DFT results

Task: estimate the an optimally tuned hybrid (PBE-based) result for SrSi$_{6}$N$_{8}$ in Imm2.
Answer: optimally tuned α$_{SR}$ 26.9 % and spread of the WF selected for tuning 1.50 Å²

Q: What does a fit to the RPA's screening (on r2SCAN's bands) give for CdIn$_{4}$As$_{4}$Se in R3m?
A: The inverse screening radius is 1.14 Å⁻¹.

Task: estimate the r2SCAN result for KPb$_{4}$Se$_{5}$ in C2/m.
Answer: heat of formation -0.73 eV atom⁻¹

Task: estimate the r2SCAN result for CdTeI in C2/m (carriers: holes, per-atom: 0.05).
Answer: superconducting T$_{c}$ at 0.05 holes/atom (r2SCAN) 0.0 K, anisotropic T$_{c}$ at a doping of 0.05 holes per atom (r2SCAN) 0.0 K, r2SCAN electron-phonon coupling constant λ at a doping of 0.05 holes per atom 0.23 and ω$_{log}$ (r2SCAN, 0.05 holes/atom) 3.3 meV

Q: What does r2SCAN give for Zr$_{9}$Mo$_{4}$O$_{3}$ in P6$_{3}$/mmc?
A: The heat of formation is -1.18 eV atom⁻¹.

Q: What does r2SCAN+rVV10 give for Ag$_{2}$ReCl$_{6}$(10$\bar{1}$7) in R$\bar{3}$?
A: The surface energy γ is 0.25 J/m².

Q: What does r2SCAN give for Ca$_{3}$Cu$_{4}$Zn$_{4}$ in I$\bar{4}$3m?
A: The electron–phonon coupling constant times mean square phonon energy is 56.3 meV² and the logarithmic average phonon frequency ω$_{log}$ in r2SCAN, including any spin-orbit correction is 12.2 meV.

Task: estimate the HSE06 result for Mg$_{3}$CdS$_{4}$ in P$\bar{4}$3m.
Answer: theoretical band gap 3.77 eV

Task: estimate the r2SCAN+U result for α-BaCr$_{2}$O$_{7}$.
Answer: shear modulus G 15 GPa and elastic modulus 38 GPa

Task: estimate the r2SCAN result for tetragonal DyIr2Si2(111) in #129.
Answer: surface energy γ 1.86 J/m²

Q: What does r2SCAN with independent particles and HSE06's gap, where absorption reaches 1 per μm give for orthorhombic Ca$_{2}$Si (remark: 0.56 eV above the gap)?
A: The optical absorption edge taken at α = 1 μm⁻¹ is 1.09 eV.

Q: What does r2SCAN give for A15 Mo$_{3}$Ge in Pm$\bar{3}$n?
A: The line resistivity at 8 nm linewidth and 300 K (square cross-section, r2SCAN with any spin-orbit coupling correction) is 27.6 μΩ-cm, the Drude momentum relaxation time of electrons at 300 K in r2SCAN, with any spin-orbit coupling correction included is 9.6 fs, the r2SCAN Ziman electron-phonon resistivity at 77 K, SOC-corrected where applicable is 1.72 μΩ-cm, the plasma frequency (r2SCAN, with any SOC correction) is 5.80 eV, the temperature coefficient of the phonon-limited resistivity at 300 K (r2SCAN, with any spin-orbit correction) is 0.379 % per K and the maximum-to-minimum directional resistivity ratio from r2SCAN with any spin-orbit coupling correction is 1.00.

Q: What does DD-RSH-CAM with spin-orbit coupling give for Zr3GeO8 in I-42m?
A: The theoretical band gap is 6.74 eV.

Task: estimate the the Boltzmann equation for a metal (r2SCAN, scaled by Ziman's formula, with PBEsol's spin-orbit correction) result for V$_{5}$Ru$_{2}$Os in I4/mmm.
Answer: r2SCAN Ziman electron-phonon resistivity at 77 K, SOC-corrected where applicable 3.65 μΩ-cm

Task: estimate the r2SCAN+rVV10 result for Sn$_{5}$SbTe$_{4}$ in I4/m.
Answer: heat of formation -0.21 eV atom⁻¹

Task: estimate the G0W0@r2SCAN (with r2SCAN's spin-orbit coupling added) result for B3 MgTe.
Answer: theoretical minimum direct band gap (G0W0+SOC) 3.87 eV and theoretical energy difference between the lowest direct and fundamental quasiparticle gaps (G₀W₀ including spin–orbit coupling) 0.00 eV

Task: estimate the r2SCAN result for Mg$_{2}$Pd$_{4}$AlSn(0001) in R$\bar{3}$m.
Answer: surface energy γ 1.27 J/m²

Q: What does r2SCAN give for Mo$_{2}$Be(211) in I4/mcm?
A: The E$_{vac}$ − E$_{F}$ is 4.57 eV.

Q: What does r2SCANh give for Y3In5O12 in Ia-3d?
A: The theoretical direct band gap is 3.34 eV, the crystal density is 6.29 g/cm^3 and the E$_{hull}$ (compound itself excluded from the hull) is 105 meV per atom.

Task: estimate the r2SCAN result for cubic BaCeO$_{3}$(100).
Answer: surface energy γ 0.78 J/m²

Task: estimate the r2SCAN result for Mn$_{2}$SiS$_{4}$ olivine.
Answer: largest site-resolved magnetic moment 4.34 Bohr magnetons, saturation magnetisation μ_0M_s 0.00 T and energetic preference for ferromagnetism over the lowest-lying alternative ordering -65 meV per magnetic atom

Q: What does r2SCAN give for SrCdS$_{2}$ in Pnma?
A: The theoretical band gap is 2.20 eV.

Task: estimate the r2SCAN with independent particles and HSE06's gap result for gamma-Ag$_{2}$WO$_{4}$ in Fd$\bar{3}$m (gap: HSE06, wavelength: 589, thickness: 500).
Answer: difference in optical absorption threshold between polarizations 0.00 eV, α at λ = 589 nm 0.00 per μm, maximum theoretical power conversion efficiency (PCE) of a solar absorber layer 500 nm thick 0.0 %, electronic contribution to the relative permittivity at the independent-particle level 4.13 and Abbe number V$_{d}$ 30.5

Q: What does r2SCAN+rVV10 give for HgTe in F-43m?
A: The shear modulus G is 13 GPa and the elastic modulus is 36 GPa.
In the lab, it shows a shear modulus of 14.7 GPa and a Young's modulus of 39.4 GPa (290 K, Hill average from single-crystal stiffnesses).